Simulation summary

ordered Cd<sub>0.5</sub>Zn<sub>0.5</sub>S (No. 156) / PBEsol+D3(BJ) / calculated lowest direct band-gap energy E<sub>dir</sub> 1.292 eV
cubic perovskite rubidium trifluorozincate (No. 221), (111) plane strained biaxially by +1.5% / HSE06@PBE / calculated lowest direct band-gap energy E<sub>dir</sub> 6.856 eV
h-boron nitride (No. 194), (0001) plane strained biaxially by +1% / HSE06@PBE / calculated lowest direct band-gap energy E<sub>dir</sub> 4.774 eV [experimental value: BN (hexagonal (h-BN), P63/mmc): smallest direct gap = 6.45 eV (film, doped, 300 K, photocurrent excitation spectroscopy)]
rock-salt calcium monoselenide (No. 225), +1.5% uniaxial strain parallel to [110] / HSE / calculated lowest direct band-gap energy E<sub>dir</sub> 3.964 eV [experimental value: unstrained CaSe (NaCl structure, Fm-3m): smallest direct gap = 4.9 eV (2 K, at X)]
SiO2 (P6422), +3% uniaxial strain along [1-100] / GLLB-SC / calculated lowest direct band-gap energy E<sub>dir</sub> 9.942 eV [experimental value: unstrained SiO2 (P42/mnm): optical gap = 8.75 eV (single crystal, 290 K, optical absorption threshold)]
rock-salt PbTe (Fm-3m) / GW (G0W0@PBEsol) / calculated lowest direct band-gap energy E<sub>dir</sub> 0.940 eV [experimental value: smallest direct gap = 0.32 eV (rocksalt, 300 K)]
BiNbO4 (Cmmm) / HSE / calculated lowest direct band-gap energy E<sub>dir</sub> 2.399 eV [experimental value: BiNbO4 (P-1): band gap = 3.36 eV (powder, diffuse reflectance)]
CaAl<sub>2</sub>HfO<sub>6</sub> (No. 123) / LDA (VWN) / calculated lowest direct band-gap energy E<sub>dir</sub> 2.833 eV
aluminium nitride, -0.75% uniaxial strain parallel to [11-20] / GW (G0W0@PBE) / calculated lowest direct band-gap energy E<sub>dir</sub> 5.842 eV [experimental value: unstrained AlN (adamantine, P63mc): band gap = 6.2 eV (300 K)]
W<sub>2</sub>MoO<sub>9</sub> (No. 65) / HSE06@PBE / calculated lowest direct band-gap energy E<sub>dir</sub> 2.613 eV
ordered Ga<sub>0.5</sub>Al<sub>0.5</sub>N (No. 160) / HSE06@PBE / calculated lowest direct band-gap energy E<sub>dir</sub> 1.383 eV
InGa<sub>3</sub>TeSe<sub>3</sub> (No. 156) / HSE / calculated lowest direct band-gap energy E<sub>dir</sub> 0.603 eV